Simulation summary

| formula | space group | case | measured | method | result |
|---|---|---|---|---|---|
| epsilon-Bi2O3 | - | - | a = 4.955, b = 12.73, c = 5.585 Å (293 K, diffraction, on the paper's own axes); Bi2O3 (α, P21/c): density 9.2 g/cm³ (directly measured density) | PBE+D3(BJ) | theoretical density 8.870 g/cm3; mean NN distance 2.142 angstrom; unit-cell edge length a 4.848 angstrom; lattice parameter c 5.641 angstrom; average distance from the Bi site to its 3 nearest neighbors 2.188 angstrom |
| HfGe5N8 | I-4, no. 82 | - | - | PBEsol | theoretical density 6.494 g/cm3; mean NN distance 1.857 angstrom; unit-cell edge length a 6.956 angstrom; lattice parameter c 6.908 angstrom; average distance from the Hf site to its 4 nearest neighbors 1.998 angstrom |
| Zn4HgSnS6 | P-3m1, no. 164 | - | - | PBE | theoretical density 5.723 g/cm3; mean NN distance 2.578 angstrom; unit-cell edge length a 3.735 angstrom; lattice parameter c 18.57 angstrom; average distance from the Zn site to its 6 nearest neighbors 2.588 angstrom |
| Pb2Zn2SeSTe2 | P3m1, no. 156 | - | - | PBEsol | theoretical density 5.898 g/cm3; mean NN distance 2.572 angstrom; unit-cell edge length a 4.328 angstrom; lattice parameter c 15.82 angstrom; average distance from the Pb site to its 4 nearest neighbors 2.952 angstrom |
| rock-salt TiN | Fm-3m | -0.75% biaxial strain in the (110) plane | unstrained TiN (Fm-3m): density 5.43 g/cm³ (theoretical density) | PBE | theoretical density 5.414 g/cm3; mean NN distance 2.109 angstrom; smallest first-neighbour distance of nitrogen 2.109 angstrom; first-shell N bond distance (max.) 2.121 angstrom; ε_zz (z normal to the (110) plane) 0.444 % |
| Mn3SnN | Pm-3m | - | - | PBEsol | theoretical density 8.873 g/cm3; mean NN distance 2.067 angstrom; unit-cell edge length a 3.819 angstrom; average distance from the Sn site to its 12 nearest neighbors 2.700 angstrom |
| CoNiAl2 | P4mm, no. 99 | - | - | PBEsol | theoretical density 5.853 g/cm3; mean NN distance 2.390 angstrom; unit-cell edge length a 3.039 angstrom; lattice parameter c 5.272 angstrom; average distance from the Ni site to its 14 nearest neighbors 2.677 angstrom |
| Hf2Ru3N5 | I4/mmm, no. 139 | - | - | PBEsol | theoretical density 11.79 g/cm3; mean NN distance 2.104 angstrom; unit-cell edge length a 3.069 angstrom; lattice parameter c 21.85 angstrom; average distance from the Ru site to its 6 nearest neighbors 2.159 angstrom |
| Se | Pm-3m | +3.6% biaxial strain in the (001) plane | unstrained Se (α, blue, hexagonal, P3121): density 4.79 g/cm³ (293 K) | PBEsol | theoretical density 5.755 g/cm3; mean NN distance 2.736 angstrom; smallest first-neighbour distance of selenium 2.736 angstrom; first-shell Se bond distance (max.) 2.886 angstrom; ε_zz (z normal to the (001) plane) -1.799 % |
| TaTiC2 | R-3m, no. 166 | - | - | PBE | theoretical density 9.780 g/cm3; mean NN distance 2.200 angstrom; unit-cell edge length a 3.123 angstrom; lattice parameter c 15.25 angstrom; average distance from the Ta site to its 6 nearest neighbors 2.217 angstrom |
| WO3 | Pm-3m, no. 221 | [001] axis strained uniaxially by +0.8% | unstrained WO3 (monoclinic, P21/c): density 7.2 g/cm³ | LDA | theoretical density 7.045 g/cm3; mean NN distance 1.896 angstrom; smallest first-neighbour distance of tungsten 1.892 angstrom; first-shell W bond distance (max.) 1.908 angstrom; ⟨ε_⊥⟩ -0.053 % |
| magnesite (MgCO3) | R-3c | - | density 3 g/cm³ (magnesite, specific gravity), a = 4.637, c = 15.023 Å (diffraction) | PBE | theoretical density 2.912 g/cm3; mean NN distance 1.463 angstrom; unit-cell edge length a 4.685 angstrom; lattice parameter c 15.18 angstrom; average distance from the Mg site to its 6 nearest neighbors 2.126 angstrom |
| AlBNSb | P-6m2, no. 187 | - | - | PBE+D3(BJ) | theoretical density 4.485 g/cm3; mean NN distance 2.001 angstrom; unit-cell edge length a 3.466 angstrom; lattice parameter c 6.174 angstrom; average distance from the Sb site to its 3 nearest neighbors 2.001 angstrom |
| Ba2ZrTiO6 | Fm-3m | -0.8% biaxial strain in the (110) plane | - | PBEsol | theoretical density 6.331 g/cm3; mean NN distance 2.158 angstrom; smallest first-neighbour distance of oxygen 1.960 angstrom; first-shell O bond distance (max.) 2.092 angstrom; ε_zz (z normal to the (110) plane) 0.537 % |
| Zr4GeP7 | Pm | - | - | r2SCAN | theoretical density 5.311 g/cm3; mean NN distance 2.609 angstrom; unit-cell edge length a 6.509 angstrom; unit-cell parameter b 3.531 angstrom; lattice parameter c 8.902 angstrom; lattice angle β of the conventional cell 90.29 deg |
| CuBiSe2 | P3m1, no. 156 | - | - | PBE+D3(BJ) | theoretical density 6.780 g/cm3; mean NN distance 2.516 angstrom; unit-cell edge length a 4.079 angstrom; lattice parameter c 7.315 angstrom; average distance from the Cu site to its 3 nearest neighbors 2.383 angstrom |